When LiCoPO4 (Pnma) is measured, the volume is 10.11 Å³/atom (300 K, diffraction).
Q: What does PBE+U give for monoclinic LiCoPO4 (Pc)?
A: The V/N is 12.5 Å3/atom.

Task: estimate the r2SCAN+U result for monoclinic La2CuFeO6 (P21/c).
Answer: V/N 11.8 Å3/atom

Experimentally, Re3Se4Br (P21/c) has a volume of 24.55 Å³/atom (diffraction).
Task: estimate the r2SCAN+rVV10 result for triclinic Re3Se4Br (P-1).
Answer: V/N 23.3 Å3/atom

Experiment gives ZnAl2S4 (Fd-3m) a volume of 17.88 Å³/atom (diffraction).
Q: What does r2SCANh give for cubic spinel ZnAl2S4?
A: The V/N is 17.9 Å3/atom.

Q: What does GGA-PBEsol give for WBO4 (I41/amd)?
A: The V/N is 8.8 Å3/atom.

Task: estimate the GGA-PBE result for monoclinic LiBaInP2 (C2/m).
Answer: V/N 25.1 Å3/atom

Experimentally, Ag3RuO4 (P4122) has a volume of 13.28 Å³/atom (293 K, diffraction).
Task: estimate the r²SCAN result for Ag3RuO4 (P-1).
Answer: V/N 13.5 Å3/atom

Measurements on CaAuSn (Pnma) find a volume of 23.54 Å³/atom (diffraction).
Q: What does r²SCAN give for orthorhombic CaAuSn (Imm2)?
A: The V/N is 24.0 Å3/atom.

Experimentally, SiC (R3m) has a volume of 10.35 Å³/atom (diffraction).
Task: estimate the r²SCAN result for orthorhombic SiC (Cmc21).
Answer: V/N 10.5 Å3/atom

Task: estimate the r²SCAN result for Na4CuMn5O10 (C2/m).
Answer: V/N 10.8 Å3/atom

Measurements on Yb2O3 (Ia-3) find a volume of 14.18 Å³/atom (diffraction).
Task: estimate the r2SCAN+rVV10 result for orthorhombic Yb2O3 (Pmma).
Answer: V/N 14.0 Å3/atom

Task: estimate the r²SCAN result for monoclinic Cs2WO4 (C2/m).
Answer: V/N 23.4 Å3/atom

Q: What does r²SCAN give for PrMgNi4H4 (Pmn21)?
A: The V/N is 10.2 Å3/atom.

Q: What does GGA-PBE give for monoclinic Y2Mn3Fe (C2/m)?
A: The V/N is 16.6 Å3/atom.

Q: What does r²SCAN give for orthorhombic IrAsS (Pca21)?
A: The V/N is 16.4 Å3/atom.

Task: estimate the r²SCAN result for trigonal NaFe2Al3O9 (P-3).
Answer: V/N 9.6 Å3/atom

Measurements on AgO (C2/c) find a volume of 13.31 Å³/atom (diffraction).
Task: estimate the r²SCAN result for tetragonal AgO (P42/m).
Answer: V/N 13.5 Å3/atom

Q: What does r²SCAN give for hexagonal Zr5BeIn3 (P63/mcm)?
A: The V/N is 21.1 Å3/atom.

Q: What does r2SCAN+rVV10 give for orthorhombic GdZnAlTe4 (Pnma)?
A: The V/N is 32.6 Å3/atom.

Measurements on BeF2 (P6222) find a volume of 12.43 Å³/atom (diffraction).
Q: What does r²SCAN give for hexagonal BeF2 (P6322)?
A: The V/N is 13.5 Å3/atom.

Task: estimate the r²SCAN result for monoclinic BiSb(BO3)2 (Pc).
Answer: V/N 13.4 Å3/atom

Q: What does GGA-PBE give for rhombohedral MgHf3ReRh3 (R3m)?
A: The V/N is 17.0 Å3/atom.

In experiments on CoCN2 (P63/mmc), the volume is 10.49 Å³/atom (293 K, diffraction).
Task: estimate the r2SCAN+rVV10 result for hexagonal CoCN2 (P63/mmc).
Answer: V/N 10.0 Å3/atom

Q: What does r2SCAN+rVV10 give for rhombohedral Bi2Th3O8I2 (R-3m)?
A: The V/N is 18.7 Å3/atom.